Simulation summary

Crystal; Space group; System; lab value; Theory; Cell volume per atom [Å3/atom]
Ti₂CN; No. 166; -; -; DFT (PBEsol); 9.6
Co₄GeSi₃; No. 4; uniaxial [010] strain of +1.2%; -; DFT (PBEsol); 11.7
AlB7N8; P-6m2; at 1.5 GPa; -; PET-OMat-S+D3(BJ) (machine-learned potential); 9.6
wurtzite GaP; P63mc; -; GaP (F-43m): volume = 20.24 Å³/atom (diffraction); DFT-LDA; 19.6
Cs₄CdNi₃F₁₂; No. 166; biaxially strained by +3.6% in the (0001) plane; unstrained Cs4CdNi3F12 (R-3m): volume = 16.70 Å³/atom (diffraction); DFT (r2SCAN); 17.4
rock-salt PbTe; Fm-3m; -; volume = 33.61 Å³/atom (298 K, diffraction); DFT (r2SCAN); 34.9
FeMn₂CSn; No. 123; 4 GPa; -; SevenNet-0 (machine-learned potential); 11.7
β-GaSe; -; -; volume = 24.13 Å³/atom (diffraction); PET-OMat-S+D3(BJ) (machine-learned potential); 24.5